Simulation summary

Task: estimate the HSE06 hybrid DFT result for GeI2 (P63mc, hexagonal).
Answer: theoretical energy gap 2.59 eV
In experiments on GeI2 (P-3m1), the band gap is 2.59 eV (optical measurement).